First-principles data

SrZrO3 in Amm2 | PBE0@PBE | calculated direct gap E_g,dir: 6.364 eV
LiCoTaO4 in P4_322 | PBE+U | highest spin magnetic moment among all atomic sites: 2.700 Bohr magnetons
Ti8Al4CN3 in P-3m1, (0001) biaxial strain, ε = -2% | LAK | average DOS within approximately ±0.4 eV of the Fermi level: 0.405 states/eV per atom
tetragonal perovskite SrRuO3 in I4/mcm, uniaxially strained by +1% along [110] | DFT (LDA) | net magnetization: 0.29 μB per atom [measured: unstrained SrRuO3 (perovskite): saturation moment per atom 0.32 μB (approximate, ground state)]
Fe3CoNi8 in P2/m, (010) biaxial strain, ε = +1.5% | DFT (LDA) | V/N: 10.3 Å³/atom
Ta3VC4 in Pmmm | PET-OMAD-S (machine-learned potential) | VRH shear modulus G: 167.1 GPa | polycrystalline Young's modulus (Hill): 423.0 GPa | Poisson's ratio (Voigt–Reuss–Hill average): 0.266 | polycrystalline longitudinal sound velocity: 6.417 km s⁻¹ | isotropic aggregate V_S: 3.625 km s⁻¹ | Debye temperature from elastic constants: 548.6 K
diamond-cubic Ge in Fd-3m | DFT-r2SCAN | calculated direct gap E_g,dir: 0.316 eV
Ga4AlP5 in R3m, +4.5% shear strain between [11-20] and [1-100] | vdW-DF-C09 | calculated direct gap E_g,dir: 1.497 eV
CdMn2ZnTe4 in R3m, uniaxially strained by +1.6% along [11-20] | DFT-PBE | a-axis lattice constant: 4.512 angstrom | lattice parameter c: 43.90 angstrom | calculated density: 5.078 g cm⁻³ | mean nearest-neighbour distance: 2.735 angstrom | d_min(Zn–first shell): 2.686 angstrom | longest Zn–neighbour distance in the first coordination sphere: 2.755 angstrom
Ga4P2AsSb in Amm2 | PET-OMat-S (machine-learned potential) | bulk elastic modulus: 59 GPa
Co3Pt2Ni3 in P-4m2 | rSCAN (remark: doubtful) | V/N: 12.0 Å³/atom
B1 KF, pressure: 12 GPa | B3LYP | calculated direct gap E_g,dir: 9.799 eV [measured: KF (rocksalt, Fm-3m) at ambient pressure: band gap 10.9 eV (80 K, direct, Γ15(3/2)-Γ1 interband threshold, optical absorption)]
WSeTe, free-standing 2D crystal, -1% in-plane uniaxial strain perpendicular to the shortest lattice vector | DFT-PBEsol | a-axis lattice constant: 3.382 angstrom | b-axis length: 5.765 angstrom | mean nearest-neighbour distance: 2.577 angstrom | geometric thickness (center to center of the outermost atoms): 3.776 angstrom | d_min(W–first shell): 2.516 angstrom | longest W–neighbour distance in the first coordination sphere: 2.709 angstrom
InAl2P3 in P3m1 | RPBE | calculated direct gap E_g,dir: 1.728 eV
Pb2ZrTiO6 in P4mm, (001) biaxial strain, ε = -1.2% | CHGNet 0.3.0 (machine-learned potential) (remark: doubtful: it relaxed to a cell whose proportions differ from the given one's by over 8%) | V/N: 15.1 Å³/atom
NbSiC2 in P3m1, uniaxially strained by -1.5% along [1-100] | DFT-PBEsol | average DOS within approximately ±0.4 eV of the Fermi level: 0.409 states/eV per atom | strain-induced change in total energy: 2.513 meV atom⁻¹ | σ (uniaxial, tension positive): -4.197 GPa
spinel Y2CdS4 in Fd-3m, at 1 GPa | DFT-r2SCAN | m_h* (harmonic average over directions): 0.564 mₑ
NbMo3 in P2/m | DFT-PBE | average DOS within approximately ±0.2 eV of the Fermi level: 0.495 states/eV per atom | average v_F: 7.023 10⁵ m/s
LaLuO3 in C2/m, uniaxially strained by +2% along [100] | DFT-r2SCAN | strain-induced change in total energy: 1.705 meV atom⁻¹ | σ (uniaxial, tension positive): 2.025 GPa
MgAl2ZrO6 in R32, pressure: 6 GPa | DFT-PBE | relative change in volume ΔV/V_0: -2.970 %
Ti3Hf2C2N3 in Imm2 | DFT-PBE | average DOS within approximately ±0.2 eV of the Fermi level: 0.349 states/eV per atom
Hf2AgCd in P4mm | DFT-PBE | enthalpy of formation: -0.12 eV atom⁻¹
Ba2FeHg2F10 in C2/m | PBE+U | V/N: 16.1 Å³/atom
ThGa in Pnma | PET-OMat-S (machine-learned potential) | V/N: 25.9 Å³/atom [measured: volume 25.58 Å³/atom (diffraction)]
RuRhCo2Al4 in Pmm2, +1.5% strain along [001], no Poisson relaxation | WC | average DOS within approximately ±0.4 eV of the Fermi level: 0.410 states/eV per atom
PtNi3GeSi3 in Pm | LAK | average DOS within approximately ±0.2 eV of the Fermi level: 0.271 states/eV per atom
HgHfCO in P3m1 | MACE-MPA-0 (machine-learned potential) | bulk elastic modulus: 118 GPa
GeBi2Sb2Se7 in P3m1 | rev-vdW-DF2 (remark: doubtful: the gap is so narrow that the bands may be crossed or inverted) | calculated electronic band gap: 0.08 eV
HgS in P6_3mc | DFT-PBEsol | V/N: 25.6 Å³/atom [measured: HgS (F-43m): volume 25.05 Å³/atom (diffraction)]
CdBrI, free-standing 2D crystal, +0.8% in-plane biaxial strain | DFT-PBEsol (remark: without LO-TO splitting) | ω_max(Γ): 160 cm⁻¹
RhCoCuNi in C2 | SevenNet-0 (machine-learned potential) | VRH shear modulus G: 59.92 GPa | polycrystalline Young's modulus (Hill): 163.7 GPa | highest zone-center phonon frequency of the computed cell: 256.8 cm⁻¹ | ΔE relative to the Pmm2 ordered structure (50% unlike pairs): 3.010 meV atom⁻¹
V2FeO6, free-standing 2D crystal | vdW-DF-cx | average DOS within approximately ±0.2 eV of the Fermi level: 0.706 states/eV per atom | spin polarization around the Fermi energy: -53.40 % | highest spin magnetic moment among all atomic sites: 3.126 Bohr magnetons